* cerium(III) vanadium(III) oxide (CeVO3) in Pm-3m: TPSS (remark: doubtful) volume 12 Å³/atom; vs experiment: volume 11.86 Å³/atom (diffraction)